First-principles data

According to DFT (PBEsol), Cs<sub>2</sub>Ge<sub>2</sub>I<sub>2</sub>ClBr<sub>3</sub> in P1 has a calculated band gap of 0.15 eV.

According to RPBE, HfNi3 in P63/mmc (remark: doubtful: it includes the strain energy of another functional's geometry) has an energy of formation of -0.49 eV per atom.

At the DFT-LDA level, a Hf<sub>2</sub>TiC<sub>3</sub>(10-10) slab in P-3m1 (slab thickness = 5.5 Å) shows a work function of 4.04 eV.

At the DFT (PBEsol) level, the (100) surface of WGeSi in I4mm (6.5 Å film) shows a mean distance to the nearest neighbour of 2.574 Å, a distance between the film's outermost nuclei of 5.119 Å and a shortest distance between two atoms of 2.523 Å.

According to DFT (PBEsol), a Mg<sub>2</sub>Ti<sub>3</sub>O<sub>8</sub>(100) slab in C2/m (slab thickness = 4.9 Å) has an electron affinity of 2.64 eV.

According to DFT (PBEsol), a Ta<sub>Hf</sub> center (next to 2 C and 4 N) in Hf<sub>4</sub>CN<sub>3</sub> in Cmmm (1 in every 16 substituted) has a density of states within about 0.4 eV of the Fermi level of 0.257 states/eV per atom.

According to DFT (PBEsol), an oP10-iron tetraboride(010) slab (slab thickness = 7.9 Å) has a work function of 5.84 eV.

At the HSE06@PBE level, Ge<sub>5</sub>Si in Imm2 shows a calculated smallest direct gap of 0.736 eV.

According to DFT (PBEsol), NiPtAl<sub>14</sub> in Cmmm has a volume of 15.2 Å³ per atom.

According to HSE06+D3(BJ), the (10-10) surface of K2Pb2Si2O7 in P-3 (5.0 Å film) has an ionization potential of 5.59 eV.

At the GW (G0W0 from PBE) level, HfZr<sub>2</sub>TiO<sub>8</sub> in C222 shows a calculated band gap of 4.79 eV.

According to revTPSS, a nanosheet of 2H-tungsten(IV) sulfide (2-layer stack) has a calculated band gap of 1.46 eV. In the lab, WS2 (2H monolayer, P63/mmc) shows an optical gap of 2.02 eV (monolayer, film, 80 K, photoluminescence).